Computed values

[PBEsol+D3(BJ)] orthorhombic CaZnO2 in Pnma, orthorhombic: theoretical bandgap = 2.00 eV
[DFT-HSE06] monoclinic Be2ZnCdS4 in Pc, monoclinic, on the lattice of Be2ZnCdSe4: theoretical bandgap = 3.37 eV
[SCAN] monoclinic AlIn3Ga2As2P4 in C2, monoclinic: theoretical bandgap = 1.13 eV
[DFT (LDA)] trigonal Se in P3121, trigonal: theoretical bandgap = 0.20 eV; vs measured: band gap = 1.8 eV (grey (trigonal))
[MS-PBEl] hexagonal W2GaC in P63/mmc, hexagonal: theoretical bandgap = 0.00 eV
[HSE12s] rhombohedral NaErSe2 in R-3m, rhombohedral (remark: doubtful): theoretical bandgap = 2.66 eV
[DFT-HSE06] rhombohedral KNa2Au3SbP in R3m, rhombohedral: theoretical bandgap = 0.75 eV
[r²SCAN-L] orthorhombic WIr2 in Cmcm, orthorhombic, on the lattice of WNi2: theoretical bandgap = 0.00 eV
[r²SCAN+D3(BJ)-ATM+SOC] hexagonal Ti4ZnInO2 in P-6m2, hexagonal, -2.4% biaxial strain in the (10-10) plane: theoretical bandgap = 0.00 eV
[HSEsol] rutile-type SiO2: theoretical bandgap = 7.62 eV; vs measured: optical gap = 8.75 eV (single crystal, 290 K, optical absorption threshold)
[HISS] tetragonal NbTi2Mo5 in I4/mmm, tetragonal, on the lattice of NbW2Mo5: theoretical bandgap = 0.00 eV
[DFT-HSE06] orthorhombic Ag5Al3 in Cmmm, orthorhombic: theoretical bandgap = 0.00 eV
[HSE06+D3(BJ)] tetragonal Nb2S in P4/nmm, tetragonal: theoretical bandgap = 0.00 eV
[r²SCAN-L] Ru2CuPtO8 in Immm, -1.5% biaxial strain in the (100) plane: theoretical bandgap = 0.00 eV
[DFT-HSE06] cubic TiCrNiAl in F-43m, cubic, +2.4% uniaxial strain along [001]: theoretical bandgap = 0.16 eV
[DFT-r2SCAN] tetragonal V2In in I4/mmm, tetragonal, -1.5% uniaxial strain along [001]: theoretical bandgap = 0.00 eV
[HSE12] CaInPd2 in P4/mmm: theoretical bandgap = 0.00 eV
[DFT-HSE06] orthorhombic SrSbO2Cl in Cmcm, orthorhombic: theoretical bandgap = 4.21 eV
[DFT-PBEsol] tetragonal Sn5Se4Te in I4/mmm, tetragonal: theoretical bandgap = 0.00 eV; vs measured: SnSe0.8Te0.2 (alloy, Pnma): optical gap = 0.6 eV (298 K, Te content approximately 20%, near solubility limit)
[HISS] tetragonal W5Nb3 in P-4m2, tetragonal: theoretical bandgap = 0.00 eV
[HISS] rhombohedral In5N2As2Sb in R3m, rhombohedral: theoretical bandgap = 0.00 eV
[DFT-HSE06] tetragonal Li2LaAlO4 in I-42m, tetragonal, +2.4% biaxial strain in the (110) plane, other dimensions held: theoretical bandgap = 6.36 eV
[evGW@r²SCAN] tetragonal BeZnTe2 in P-4m2, tetragonal: theoretical bandgap = 2.77 eV
[DFT-HSE06] Cs3Ga3SbAs2H3 in R3: theoretical bandgap = 1.48 eV
[DFT-HSE06] cubic Mo3Pd in Pm-3n, cubic: theoretical bandgap = 0.00 eV
[DFT-HSE06] Pb4SnS3Te2 in Imm2 (remark: doubtful: the cells may differ in a second way, such as a distortion that only some of them made, so their differences needn't come from the stated change): theoretical bandgap = 0.65 eV
[DFT-HSE06] tetragonal MgCuP in P4/nmm, tetragonal: theoretical bandgap = 0.67 eV
[r²SCAN+SOC] rutile RuO2, -2.25% biaxial strain in the (001) plane: theoretical bandgap = 0.00 eV; vs measured: unstrained RuO2 (rutile, P42/mnm): band gap = 0 eV (metallic, no gap)
[DFT-r2SCAN] tetragonal Li2NaAuO in P4/mmm, tetragonal: theoretical bandgap = 1.58 eV
[DD-r²SCANH] orthorhombic Al6PAs5 in C222, orthorhombic, -1.5% biaxial strain in the (001) plane: theoretical bandgap = 2.09 eV
[HSEsol] MnAu2Ga in Fm-3m, on the lattice of MnCu2Ga: theoretical bandgap = 0.00 eV
[PBEsol+SOC] rhombohedral Mg2Pt3As in R-3m, rhombohedral, on the lattice of Mg2Ni3As: theoretical bandgap = 0.00 eV